Simulation summary

At the r2SCAN+rVV10 level, CsInO (space group P3121, no. 152) shows a bulk modulus of 18 GPa. At the r2SCAN+U level, Ni2(PO4)F (space group C2/c, no. 15) shows a largest atomic moment of 1.73 μB, a magnetisation of 0.00 T and a lead of parallel spins over the best other order of -7 meV per magnetic atom. According to HSE06, ordered PbZr0.5Ti0.5O3 (space group R3m, no. 160) (remark: with spin-orbit coupling) has an energy above competing phases of 53 meV/atom. At the r²SCAN level, LaCu4P3 (space group P4/nmm, no. 129) shows a bulk modulus of 115 GPa. According to r2SCAN with the gap of HSE06, with independent particles, ordered SrMg2In0.75Ga0.75Al0.5N4 (space group Pm, no. 6) (gap: HSE06, wavelength: 193, period: 100, width: 28, height: 150) has a film's refractive index n at 193 nm of 2.21 and a film's extinction coefficient k at 193 nm of 1.17. At the HSE06 level, SrMnBiH (space group P4/nmm, no. 129) shows a volume of 23.1 Å³/atom. According to r2SCAN+rVV10, the (0001) face of Cs2Au3Br (space group P-3m1, no. 164) has a work function of 4.05 eV. At the r2SCAN+U level, Ca2Cu3O4Cl2 (space group I4/mmm, no. 139) shows an energy of formation of -1.77 eV/atom. At the r²SCAN level, Fe7O12 (space group Im-3, no. 204) shows a volume of 10.3 Å³/atom. At the r²SCAN level, Be6SiO8 (space group Cmc21, no. 36) shows a shear modulus of 130 GPa and a Young's modulus of 316 GPa. At the r2SCAN+U level, MnTiVO4 (space group P4122) shows a shear modulus of 50 GPa and a Young's modulus of 135 GPa. According to HSE06, CaZnSnP2 (space group P63mc, no. 186) has a calculated band gap of 0.62 eV. According to Boltzmann equation in the hybrid HSE06, calcite-type scandium orthoborate (space group R-3c, no. 167) (temperature: 300, grain: 20) has a mean lattice thermal conductivity at 300 K by the Boltzmann equation in HSE06 of 18.40 W/(m K), a lattice thermal conductivity in its worst direction at 300 K by the Boltzmann equation in HSE06 of 17.70 W/(m K), a ratio of the best direction's lattice thermal conductivity to the worst's at 300 K by the Boltzmann equation in HSE06 of 1.06, a mean width of the phonons, as a share of their frequency, at 300 K by the Boltzmann equation in HSE06 of 1.07 %, a share of the lattice thermal conductivity that is tunnelling between modes at 300 K by the Boltzmann equation in HSE06 of 2.18 % and a mean lattice thermal conductivity in HSE06 at 300 K in grains of 20 nm of 7.7 W/(m K). Experiment gives it a thermal conductivity of 23 W/(m K) (along c, 300 K, absolute steady-state longitudinal heat flow). At the HSE06 level, Tm3YO6 (space group Ia-3) (remark: 4f levels left out) shows a calculated band gap of 5.70 eV. At the derived from AMSET without the carriers' screening of phonons (r2SCAN's bands fitted to HSE06's, with spin-orbit coupling), and from the phonons' Boltzmann equation (r2SCAN+rVV10) level, ordered GeAs1.5P0.5 (space group Pmm2, no. 25) (temperature: 300) shows a peak figure of merit with holes at 900 K for the lattice scaled from 300 K of 0.97. At the r²SCAN level, Rh13Al2 (space group P-1, no. 2) shows a shear modulus of 132 GPa and a Young's modulus of 337 GPa. According to r²SCAN, BaCaGa4 (space group P6/mmm) has an energy of formation of -0.58 eV/atom. At the r2SCAN+rVV10 level, the (210) face of B1 magnesium telluride shows a surface energy of 0.53 J/m2. At the r2SCAN+rVV10 level, ordered Mg0.5Hg0.125Cd0.25Zn0.125Sb2 (space group P1, no. 1) shows an energy of formation of -0.10 eV/atom. According to phonons alone in PBEsol, at 300 K, Cu3InS4 (space group I-42m, no. 121) has a mean free path of electrons at 300 K of 6.5 nm. According to r²SCAN, Sr4In2S5 (space group R-3m, no. 166) has a net moment of 0.00 μB/atom. At the r2SCAN+rVV10 level, ZnIn2Mo3N6 (space group R3m) shows a width of the hyperbolic range of photon energy of 0.18 eV, a chroma C* of 4, a lightness L* of 69, a redness a* of -4, a yellowness b* of 0.0 and a least plasma energy over polarisations of 1.06 eV. At the HSE06 level, Ba4ZrO6 (space group R-3c, no. 167) shows a calculated band gap of 4.58 eV. According to r2SCAN+rVV10, Ba2TbInSe5 (space group Cmc21, no. 36) has a bulk modulus of 41 GPa.